When the (001) surface of RuTe2 (Pa-3) (6.5 Å film) is calculated with PBE0@PBE, the theoretical bandgap is 1.6 eV. When bulk RuTe2 (Pa-3) is measured, the band gap is 0.39 eV (single crystal, optical absorption). We ran HSE06@PBE on an atomically thin sheet of lead selenite (PbSeO₃) (P2₁/m) (2 layers) and found that its theoretical bandgap is 4.4 eV. Experiment gives bulk PbSeO3 (P21/m) a band gap of 3.17 eV. We ran HSE06@PBE on the (110) surface of Cs2SnBr2I4 (Imm2) (13.7 Å film) and found that its theoretical bandgap is 1.5 eV. Experiment gives Cs2SnBr2I4 (alloy, Fm-3m) a band gap of 1.4 eV (film, from diffuse reflectance spectra). When the (112̄0) face of RbSrCO₃F (P6̄m2) (5.3 Å film) is calculated with hybrid DFT (HSE06), the theoretical bandgap is 5.0 eV. When alpha-cristobalite-like carbon dioxide (P4₁2₁2) is calculated with DFT-LDA, the theoretical bandgap is 6.4 eV. When hafnium titanate (HfTiO₄) (Pmc2₁) is calculated with B3LYP, the theoretical bandgap is 4.6 eV. Experimentally, HfTiO4 (orthorhombic, Pbcn) has an optical gap of 3.42 eV (film, annealed, indirect allowed transition, XPS Hf:Ti 0.38:0.62, optical absorption). When InGa₃AlP₅ (R3m) is calculated with hybrid DFT (HSE06), the theoretical bandgap is 2.0 eV. We ran hybrid DFT (HSE06) on a slab cut parallel to the (112̄0) plane of gallium antimonide (GaSb) (about 8 Å thick, with P for the outermost Sb) and found that its theoretical bandgap is 1.9 eV. We ran DFT (PBEsol) on Pd4TeS7 (R3) and found that its theoretical bandgap is 0.0 eV. We ran RPBE on the (010) surface of SnSi3 (Fmm2) (9.6 Å film, hydrogen-capped) and found that its theoretical bandgap is 0.9 eV. We ran optB88-vdW on a (001) film of TiCu2 (about 9 Å thick (on the ordered crystal's own axes), with Si for the outermost Cu) and found that its theoretical bandgap is 0.0 eV. When Zn₂STe (P3m1) is calculated with hybrid DFT (HSE06), the theoretical bandgap is 1.3 eV. In experiments on ZnS0.5Te0.5 (alloy), the band gap is 2.36 eV. When Y₂Sc₃AlIn₂N₈ (Pmm2) is calculated with r2SCANh, the theoretical bandgap is 2.0 eV. When the (112̄0) face of rhombohedral BiAlO₃ (R3c) (5.4 Å film) is calculated with DFT (r2SCAN), the theoretical bandgap is 2.8 eV. When the (010) face of SrVN₂ (P2₁/c) (3.7 Å film) is calculated with MS2, the theoretical bandgap is 0.0 eV. We ran DFT (PBEsol) on the (010) face of RbBSe₃ (P2₁/c) (12.3 Å film) and found that its theoretical bandgap is 1.7 eV. We ran HSE06@PBE on GaAlB4As6 (Cm) and found that its theoretical bandgap is 1.0 eV. When the (001) face of β-TaNO (P2₁/c) (7.7 Å film) is calculated with DFT (PBE), the theoretical bandgap is 1.9 eV. Experimentally, bulk TaNO (P21/c) has a band gap of 2.25 eV (powder, optical). We ran DFT (r2SCAN) on the (100) face of Sc₃GaN₄ (I4/mmm) (9.0 Å film) and found that its theoretical bandgap is 1.3 eV. We ran r2SCAN0 on BaSrHf₂O₆ (Cmmm) and found that its theoretical bandgap is 6.3 eV. We ran HSE06@PBE on wurtzite indium phosphide and found that its theoretical bandgap is 1.6 eV. When InP (P63mc) is measured, the band gap is 1.42 eV (nanostructure, 300 K, photoluminescence). When the (001) face of lanthanum niobate (LaNbO₄) (I4₁/a) (8.6 Å film) is calculated with vdW-DF2, the theoretical bandgap is 3.6 eV. Experimentally, bulk LaNbO4 (monoclinic fergusonite, C2/c) has a band gap of 4.35 eV (powder, UV-vis diffuse reflectance). We ran LDA (VWN) on K₂Hg₇ (P3̄m1) and found that its theoretical bandgap is 0.0 eV. When the (001) face of tetragonal γ-lithium aluminate (4.7 Å film) is calculated with hybrid DFT (HSE06), the theoretical bandgap is 5.0 eV. We ran DFT (r2SCAN) on MgLiBi (F4̄3m) and found that its theoretical bandgap is 0.0 eV. In the lab, it shows a band gap of 0.4 eV (antifluorite type). When the (001) face of CrB-type niobium monoboride (Cmcm) (4.8 Å film) is calculated with DFT (PBEsol), the theoretical bandgap is 0.0 eV. Experimentally, bulk NbB (B_f, Cmcm) has a band gap of 0 eV (a metal, no gap). We ran DFT (PBEsol) on the (010) face of Li₃Zn₂SbO₆ (C2/m) (13.4 Å film) and found that its theoretical bandgap is 2.5 eV. When MgHg₂ZnS₄ (P3m1) is calculated with HSE06@PBE, the theoretical bandgap is 1.7 eV. When hexagonal diamond Si (P63/mmc) is calculated with DFT (r2SCAN), the theoretical bandgap is 0.6 eV. Experimentally, it has a band gap of 1.2 eV (4-layer polytype, optical transmission). When Hf₃ZrSi₄S₄ (I4mm) is calculated with RPBE, the theoretical bandgap is 0.0 eV. We ran DFT (PBEsol) on wurtzite AlSb (P63mc) and found that its theoretical bandgap is 1.0 eV. In the lab, AlSb (phase not stated) shows a band gap of 1.6 eV (indirect, approximate absorption edge, optical absorption). When an atomically thin sheet of orthorhombic thallium iodide (3 layers) is calculated with rev-vdW-DF2, the theoretical bandgap is 2.2 eV. Experimentally, bulk TlI (Cmcm) has a band gap of 2.87 eV (single crystal, 2 K, polarised reflectance).